DFT results

## hexagonal InN
GGA-PBE results
isotropic shear modulus μ (Hill approximation): 48.18 GPa
aggregate Young's modulus Y (VRH): 126.3 GPa
elastic constant C11: 183.0 GPa
elastic constant C12: 86.24 GPa
elastic constant C13: 71.00 GPa
elastic constant C33: 182.1 GPa
lab value: C12 104 GPa (298 K); InN (P63mc): C11 225 GPa (film, grazing-incidence inelastic x-ray scattering), C13 108 GPa (film, grazing-incidence inelastic x-ray scattering), C33 265 GPa (film, grazing-incidence inelastic x-ray scattering)

## SrHfO3 (Pm-3m), on the lattice of SrRuO3
GGA-PBEsol results
isotropic shear modulus μ (Hill approximation): 142.9 GPa
aggregate Young's modulus Y (VRH): 371.6 GPa
elastic constant C11: 657.1 GPa
elastic constant C12: 137.1 GPa
elastic constant C44: 93.45 GPa
lab value: unstrained SrHfO3 (orthorhombic perovskite, Pnma): shear modulus 87.9 GPa (ceramic, 298 K, 91% dense, ultrasonic pulse-echo), Young's modulus 220 GPa (ceramic, 298 K, 91% dense, ultrasonic pulse-echo)

## Co2OS (P-6m2, hexagonal)
PET-OMat-S (machine-learned potential) results
remark: doubtful: the cell is unstable against strain in DFT
isotropic shear modulus μ (Hill approximation): 23.89 GPa
aggregate Young's modulus Y (VRH): 65.94 GPa
elastic constant C11: 148.6 GPa
elastic constant C12: 69.99 GPa
elastic constant C13: 46.49 GPa
elastic constant C33: 205.6 GPa

## FeCo2Pd4 (R-3m, rhombohedral)
EAM (force field) results
isotropic shear modulus μ (Hill approximation): 59.75 GPa
aggregate Young's modulus Y (VRH): 162.1 GPa
elastic constant C11: 289.7 GPa
elastic constant C12: 148.4 GPa
elastic constant C13: 128.2 GPa
elastic constant C33: 303.4 GPa

## ilmenite ZnSnO3
PET-MAD-S 1.6 (machine-learned potential) results
isotropic shear modulus μ (Hill approximation): 53.75 GPa
aggregate Young's modulus Y (VRH): 145.9 GPa
elastic constant C11: 311.1 GPa
elastic constant C12: 154.4 GPa
elastic constant C13: 99.06 GPa
elastic constant C33: 235.3 GPa

## Li3AuO (Pm-3m)
GGA-PBEsol results
isotropic shear modulus μ (Hill approximation): 36.37 GPa
aggregate Young's modulus Y (VRH): 89.90 GPa
elastic constant C11: 93.11 GPa
elastic constant C12: 38.54 GPa
elastic constant C44: 44.09 GPa

## CdMn2ZnTe4 (Pm, monoclinic)
MACE-MPA-0 (machine-learned potential) results
isotropic shear modulus μ (Hill approximation): 13.07 GPa
aggregate Young's modulus Y (VRH): 35.19 GPa

## TaNS (C2/m, monoclinic)
SevenNet-l3i5 (machine-learned potential) results
remark: doubtful: it relaxed to a cell whose proportions differ from the given one's by over 8%
isotropic shear modulus μ (Hill approximation): 10.20 GPa
aggregate Young's modulus Y (VRH): 26.39 GPa
Poisson's ratio (Voigt–Reuss–Hill average): 0.294
polycrystalline longitudinal sound velocity: 2.365 km s⁻¹
S-wave velocity of the polycrystalline material: 1.278 km s⁻¹
elastic Debye temperature θD: 156.2 K

## ordered Hg0.75Zn0.25Te (P-4m2, tetragonal)
Stillinger-Weber (force field) results
isotropic shear modulus μ (Hill approximation): 15.45 GPa
aggregate Young's modulus Y (VRH): 41.56 GPa
elastic constant C11: 70.07 GPa
elastic constant C12: 29.38 GPa
elastic constant C13: 36.13 GPa
elastic constant C33: 59.98 GPa

## IrO2 (Pa-3, cubic)
MACE-MPA-0 (machine-learned potential) results
isotropic shear modulus μ (Hill approximation): 120.1 GPa
aggregate Young's modulus Y (VRH): 312.6 GPa
elastic constant C11: 406.1 GPa
elastic constant C12: 190.1 GPa
elastic constant C44: 129.0 GPa
Poisson's ratio (Voigt–Reuss–Hill average): 0.301

## CsHgBr3 (Pm-3m, cubic)
GGA-PBEsol results
isotropic shear modulus μ (Hill approximation): 10.15 GPa
aggregate Young's modulus Y (VRH): 27.23 GPa
elastic constant C11: 48.31 GPa
elastic constant C12: 18.98 GPa
elastic constant C44: 7.90 GPa
Poisson's ratio (Voigt–Reuss–Hill average): 0.342

## Mn3Ru3In2C2 (P-4m2, tetragonal)
MACE-MPA-0 (machine-learned potential) results
isotropic shear modulus μ (Hill approximation): 77.78 GPa
aggregate Young's modulus Y (VRH): 200.7 GPa
elastic constant C11: 294.6 GPa
elastic constant C12: 105.9 GPa
elastic constant C13: 97.45 GPa
elastic constant C33: 247.4 GPa

## TiNb2CN2 (I4mm, tetragonal)
PET-OMat-S (machine-learned potential) results
isotropic shear modulus μ (Hill approximation): 152.3 GPa
aggregate Young's modulus Y (VRH): 385.3 GPa
elastic constant C11: 488.2 GPa
elastic constant C12: 231.2 GPa
elastic constant C13: 127.2 GPa
elastic constant C33: 514.5 GPa

## ordered LuSi0.5Ge0.5 (Pmn21, orthorhombic)
SevenNet-l3i5 (machine-learned potential) results
isotropic shear modulus μ (Hill approximation): 41.89 GPa
aggregate Young's modulus Y (VRH): 109.5 GPa

## ordered Sc0.6In0.4N (C2/m, monoclinic)
PET-OMat-S+D3(BJ) (machine-learned potential) results
isotropic shear modulus μ (Hill approximation): 117.1 GPa
aggregate Young's modulus Y (VRH): 290.3 GPa

## hexagonal-diamond Ge (P63/mmc, hexagonal), initially hexagonal diamond
GFN1-xTB (tight binding) results
isotropic shear modulus μ (Hill approximation): 30.97 GPa
aggregate Young's modulus Y (VRH): 80.97 GPa
elastic constant C11: 114.9 GPa
elastic constant C12: 55.04 GPa
elastic constant C13: 40.38 GPa
elastic constant C33: 128.4 GPa
lab value: Ge (Fd-3m): shear modulus 56.4 GPa (treated as isotropic solid); Ge (diamond, Fd-3m): Young's modulus 137.1 GPa (single crystal, in the (111) plane)